[rev-vdW-DF2] 2H-SnS₂ (No. 164), As replacing S, on 1 of 18 sublattice sites: calculated widest gap near the Fermi level = 0.593 eV, calculated gap between filled and empty levels = 0.000 eV [experiment: undoped SnS2 (P-3m1): band gap 2.31 eV]
[r²SCAN] K₂P₃ (No. 70), neutral vacant K site (10-fold site), periodic cell with 40 atoms: calculated widest gap near the Fermi level = 1.138 eV, calculated gap between filled and empty levels = 0.065 eV
[B3PW91] Ba2LaRuO6 (R-3), Br substituting for O, 1 in 18 (remark: not the ground state; doubtful: the moment doesn't fit the electron count, so bands are partly filled on this k-mesh): calculated widest gap near the Fermi level = 1.331 eV, calculated gap between filled and empty levels = 0.000 eV, net spin moment of the cell = 5.5 μB, largest spin moment on one atom = 2.122 μB
[r²SCAN] SrNbNO₂ (No. 99), As replacing N, on 1 of 8 sublattice sites: calculated widest gap near the Fermi level = 1.350 eV, calculated gap between filled and empty levels = 1.350 eV [experiment: undoped SrNbNO2 (phase not stated): band gap 1.8 eV]
[DD-r2SCANH] Ag₂MnF₆ (No. 12), Hg replacing Ag, on 1 of 6 sublattice sites (remark: doubtful): calculated widest gap near the Fermi level = 2.348 eV
[HSE06] SnSiGe2 (C222), Pb substituting for Si (site 2 of 2), 8.33% Pb: calculated widest gap near the Fermi level = 0.765 eV, calculated gap between filled and empty levels = 0.765 eV
[HSE06] HgZn₅SeTe₅ (No. 8), neutral Se self-interstitial, periodic cell with 36 atoms: calculated widest gap near the Fermi level = 1.743 eV, calculated gap between filled and empty levels = 1.743 eV
[DD-r2SCANH] thortveitite-type Sc2Ge2O7 (C2/m), Cu substituting for Ge, 16.7% Cu: calculated widest gap near the Fermi level = 3.606 eV, calculated gap between filled and empty levels = 3.337 eV, net spin moment of the cell = 1 μB, largest spin moment on one atom = 0.401 μB
[HSE06] SrLaAuSTe₂ (No. 63), neutral vacant S site, periodic cell with 36 atoms: calculated widest gap near the Fermi level = 1.387 eV, calculated gap between filled and empty levels = 1.387 eV
[HSE06] ordered Ga₀.₃₇₅Al₀.₆₂₅P (No. 38), Si replacing P (site 5 of 6), on 1 of 16 sublattice sites: calculated widest gap near the Fermi level = 1.341 eV, calculated gap between filled and empty levels = 0.000 eV, largest spin moment on one atom = 0.165 μB
[HSE06+D3(BJ)] Ga8TeSe4S3 (P3m1), Sn substituting for Ga (site 1 of 8), 1 in 24 (remark: doubtful): calculated widest gap near the Fermi level = 0.390 eV, calculated gap between filled and empty levels = 0.390 eV, net spin moment of the cell = 1 μB, largest spin moment on one atom = 0.189 μB
[TM] ordered MgSn₀.₅Si₀.₅N₂ (No. 17), neutral vacant Sn site, periodic cell with 32 atoms: calculated widest gap near the Fermi level = 0.416 eV, calculated gap between filled and empty levels = 0.416 eV
[HSE06] Sc2S3 (Fddd): calculated widest gap near the Fermi level = 1.997 eV, calculated gap between filled and empty levels = 1.997 eV [experiment: band gap 2.53 eV (powder, diffuse reflection spectroscopy)]
[AM05+U] tetragonal scheelite BiVO₄, Ir replacing vanadium, on 1 of 4 sublattice sites (remark: doubtful): calculated widest gap near the Fermi level = 0.655 eV
[HSE06] InGa₆As₇ (No. 44), Be replacing Ga (site 2 of 3), on 1 of 12 sublattice sites: calculated widest gap near the Fermi level = 1.212 eV, calculated gap between filled and empty levels = 0.000 eV
[PBEsol] Sr₂CaNAs (No. 74), Bi replacing As, on 1 of 8 sublattice sites: calculated widest gap near the Fermi level = 0.239 eV, calculated gap between filled and empty levels = 0.239 eV
[HSE06] Ga2Al3BAs6 (Cm), Cd substituting for Al (site 3 of 3), 1 in 18: calculated widest gap near the Fermi level = 1.101 eV, calculated gap between filled and empty levels = 0.000 eV
[r2SCAN+rVV10] chalcopyrite AgAlSe₂, Zn replacing Ag, on 1 of 10 sublattice sites: calculated widest gap near the Fermi level = 1.611 eV, calculated gap between filled and empty levels = 0.000 eV [experiment: undoped AgAlSe2 (I-42d): band gap 2.55 eV]
[DD-RSH-CAM] MgB7 (C2/m), Be substituting for Mg (2-fold site), 1 in 8: calculated widest gap near the Fermi level = 1.945 eV, calculated gap between filled and empty levels = 1.945 eV [experiment: undoped MgB7 (Imma): band gap 1.9 eV (single crystal, UV-vis spectroscopy)]
[r²SCAN] Mg₃BN₃ (No. 123), In replacing Mg (4-fold site), on 1 of 24 sublattice sites: calculated widest gap near the Fermi level = 0.606 eV, calculated gap between filled and empty levels = 0.000 eV
[CAM-B3LYP] La₂HfO₅ (No. 15), neutral Hf self-interstitial, periodic cell with 48 atoms: calculated widest gap near the Fermi level = 3.678 eV, calculated gap between filled and empty levels = 3.474 eV, net spin moment of the cell = 2 μB
[SCAN+rVV10] LiSrCrF6 (P312): calculated widest gap near the Fermi level = 3.965 eV, calculated gap between filled and empty levels = 3.965 eV
[PBEsol] Tl₃BO₃ (No. 176), neutral vacant O site, periodic cell with 28 atoms: calculated widest gap near the Fermi level = 0.547 eV, calculated gap between filled and empty levels = 0.000 eV
[HSE06] AlP (No. 136), Se replacing P, on 1 of 32 sublattice sites: calculated widest gap near the Fermi level = 2.381 eV, calculated gap between filled and empty levels = 0.000 eV [experiment: undoped AlP (zincblende, F-43m): band gap 2.4 eV (indirect)]
[HSE06] Al₆Ge₅ (No. 167): calculated widest gap near the Fermi level = 0.973 eV, calculated gap between filled and empty levels = 0.973 eV
[HSE06] ordered Cd₀.₇₅Zn₀.₂₅S₀.₅Te₀.₅ (No. 6), I replacing S (next to 4 Cd), on 1 of 8 sublattice sites: calculated widest gap near the Fermi level = 1.268 eV, calculated gap between filled and empty levels = 0.000 eV
[HISS] chalcopyrite AgGaSe₂, Cu replacing Ga, on 1 of 8 sublattice sites (remark: doubtful): calculated widest gap near the Fermi level = 1.689 eV, net spin moment of the cell = 0.250 μB, largest spin moment on one atom = 0.060 μB [experiment: undoped AgGaSe2 (I-42d): band gap 1.83 eV]
[r2SCAN+rVV10] SiN2 (Pa-3), Se substituting for Si, 1 in 16: calculated widest gap near the Fermi level = 2.504 eV, calculated gap between filled and empty levels = 2.504 eV
[HSE03] SeS2 (P1), Bi substituting for Se (site 1 of 2), 1 in 12: calculated widest gap near the Fermi level = 1.130 eV, calculated gap between filled and empty levels = 1.130 eV, net spin moment of the cell = 1 μB, largest spin moment on one atom = 0.327 μB
[CAM-B3LYP] Pb₃Zn₂S₅ (No. 12): calculated widest gap near the Fermi level = 3.706 eV, calculated gap between filled and empty levels = 3.706 eV
[HSE06] Al₇As₅Sb₂ (No. 160), Ge replacing Al (site 7 of 7), on 1 of 21 sublattice sites (remark: doubtful): calculated widest gap near the Fermi level = 0.218 eV, net spin moment of the cell = 0.500 μB, largest spin moment on one atom = 0.062 μB
[r2SCAN+rVV10] Zr₃S₂Se₄ (No. 156), Br replacing Se (site 4 of 4), on 1 of 16 sublattice sites: calculated widest gap near the Fermi level = 0.381 eV, calculated gap between filled and empty levels = 0.000 eV